compound; space group; functional; B0 [GPa]; measured
Ca3 Hf1 P2 Se2; R-3m; r2SCAN+rVV10; 72; -
As2 Te3; Cm; r2SCAN+rVV10; 21; As2 Te3 (C2/m): bulk modulus = 24 GPa (powder, high-pressure X-ray diffraction)
Mg2 O9 Sc2 Sn2; P-3c1; r2SCAN meta-GGA; 163; -
Ge1 Ir2 Ni3 Sb1 Zn4; Cmmm; r2SCAN meta-GGA; 57; -
ScTi5NbN7; R-3m; DFT (PBEsol); 294; -
Ag3 O1; P-31m; r2SCAN meta-GGA; 113; -
Mn1 O6 Ta3; P6322; r2SCAN meta-GGA; 145; -
Al2 O3; P-1; r2SCAN meta-GGA; 201; Al2 O3 (corundum, R-3c): bulk modulus = 250 GPa
Hf1 Mg2 Se8 Sn2; P43; r2SCAN+rVV10; 45; -
H-type La2Si2O7; -; r2SCAN meta-GGA; 89; -
N1 O1 Zr6; R32; r2SCAN meta-GGA; 139; -
Cs1 F18 K5 Mg6; P4/mmm; r2SCAN+rVV10; 80; -